Cl₃Mn₂N₃Sc₂ [#187] by revPBE → density of states N(E) averaged over approximately EF ± 0.2 eV 0.169 states/eV per atom, spin polarization near EF 65.44 %, maximum local spin moment 3.987 μ_B
Al₃O₉Sc₂Y [#65] by DFT (PBE) → hole effective mass (harmonic mean over directions) 0.725 mₑ
yttrium orthotantalate (YTaO₄) [#115], P = 6 GPa by DFT (PBEsol) → V/N 10.9 Å3/atom; vs lab value: YTaO4 (P2/c) at ambient pressure: volume 12.22 Å³/atom (diffraction)
ordered Mg₀.₅Zn₀.₅O [#12] by MACE-MPA-0 (machine-learned potential) → V/N 9.9 Å3/atom
ordered SrHf₀.₅Zr₀.₅O₃ [#87] by DFT (PBEsol) → V/N 13.6 Å3/atom
FeLaSi [#129], [110] axis strained uniaxially by +0.5% by r2SCAN meta-GGA → density of states N(E) averaged over approximately EF ± 0.2 eV 0.907 states/eV per atom, strain energy 0.290 meV atom⁻¹, axial stress under uniaxial loading (tensile positive) 0.944 GPa
PbSSeSn [#187], P = 0.5 GPa by HSE06 hybrid DFT → calculated band gap 0.48 eV
CdMg₃S₆Zn₂ [#156] by MS2 → hole effective mass (harmonic mean over directions) 0.672 mₑ
O₆Pb₂SnTi [#123], P = 9 GPa by GLLB-SC → calculated band gap 3.34 eV
Mo₃TaTe₈ [#187] by SCAN (remark: doubtful) → density of states N(E) averaged over approximately EF ± 0.4 eV 0.253 states/eV per atom
dibismuth triselenide (Bi₂Se₃) [#62], P = 3 GPa by DFT-LDA → unit-cell parameter a 11.24 Å, lattice parameter b 4.016 Å, cell length c 11.06 Å, mass density 8.712 g/cm^3, average nearest-neighbour interatomic distance 2.785 Å, shortest Bi–neighbor distance in the first coordination shell 2.748 Å; vs lab value: Bi2Se3 (Pnma): a = 11.83, b = 4.09, c = 11.62 Å (diffraction, on the paper's own axes); Bi2Se3 (paraguanajuatite, R-3m) at ambient pressure: density 7.68 g/cm³ (single crystal)
ClLiNiO₆ [#149] by PBEsol+U → V/N 9.5 Å3/atom
CHfN₂Ti₂ [#156], +2% (0001) biaxial strain by DFT (PBE) → V/N 10.9 Å3/atom
ordered InGa₀.₅Al₀.₅O₃ [#187], -1% (0001) biaxial strain by DFT (PBE) → (0001) out-of-plane strain 0.884 %
C54 titanium disilicide, -2.4% (001) biaxial strain by DFT (PBE) → longest Ti bond length in the first coordination shell 2.722 Å, (001) out-of-plane strain 0.656 %
LiNaSe [#216] by PBE0@PBE → calculated minimum vertical band gap 4.042 eV
ordered WSe₀.₅Te₁.₅ [#187] by rev-vdW-DF2 (remark: doubtful) → hole effective mass (harmonic mean over directions) 0.708 mₑ
FeCoB2 [Amm2], +1% uniaxial strain along [100] by DFT (PBE) → longest B bond length in the first coordination shell 1.847 Å, mean lateral strain ε_lat -0.390 %
ordered AlSe₀.₅S₀.₅, two-dimensional structure by DFT-LDA (remark: without LO-TO splitting) → ω_max(Γ) 490 cm-1
OSV [#31], lattice fixed to that of TaOS by vdW-DF → calculated band gap 0.00 eV
HfTi2MoN4 [P3m1], at 4.5 GPa by DFT (PBE) → V/N 10.1 Å3/atom
K2NiF4-type dipotassium manganese tetrafluoride, [110] axis strained uniaxially by +1.5% by rev-vdW-DF2+U → maximum local spin moment 4.638 μ_B; vs lab value: unstrained K2MnF4 (K2NiF4 type, I4/mmm): ordered moment 4.54 μB (single crystal, for Mn, 4.2 K, neutron scattering)
zinc monosulfide (ZnS) [#216], P = 12 GPa by DFT (PBE) → calculated band gap 2.93 eV; vs lab value: ZnS (zinc blende, F-43m) at ambient pressure: band gap 3.7 eV
WMoPt3Al7 [P312], -4.5% biaxial strain in the (11-20) plane by DFT (PBE) → density of states N(E) averaged over approximately EF ± 0.4 eV 0.439 states/eV per atom, strain energy 54.64 meV atom⁻¹, average in-plane stress (tensile positive) -13.43 GPa
rhombohedral CsGeBr3 [R3m] by DFT (PBEsol) → calculated band gap 0.47 eV
NaSbTe₂ [#166], [0001] axis strained uniaxially by +2.4% by PBE+D3(BJ) (remark: doubtful) → hole effective mass (harmonic mean over directions) 0.643 mₑ
ordered Si₀.₅Ge₀.₅ [#187], -0.8% (0001) biaxial strain by GW (G0W0@PBE) → calculated band gap 0.81 eV; vs lab value: Si0.5Ge0.5 (alloy, amorphous): optical gap 1.45 eV (film, hydrogenated a-Si,Ge:H, about 50 at.% Ge, glow discharge, Tauc plot)
CdSiTe₄Zn [#40] by GLLB-SC → hole effective mass (harmonic mean over directions) 0.353 mₑ
AlGaInN₃ [#156] by PBEsol0 → calculated band gap 2.52 eV
zinc blende gallium bismide, P = 4 GPa by DFT (PBE) → unit-cell parameter a 6.261 Å, mass density 7.543 g/cm^3, average nearest-neighbour interatomic distance 2.711 Å, shortest Bi–neighbor distance in the first coordination shell 2.711 Å, longest Bi bond length in the first coordination shell 2.711 Å, change in cell volume -8.639 %
Sc3InB2N6 [C2] by r2SCAN meta-GGA → mass density 3.901 g/cm^3, average nearest-neighbour interatomic distance 1.737 Å, unit-cell parameter a 5.461 Å, lattice parameter b 11.38 Å, cell length c 5.009 Å, conventional unit-cell parameter β 103.6 degrees
Ca₃FeN₃ [#176], -0.5% (0001) biaxial strain by SevenNet-0 (machine-learned potential) → strain energy 0.325 meV atom⁻¹, average in-plane stress (tensile positive) -0.680 GPa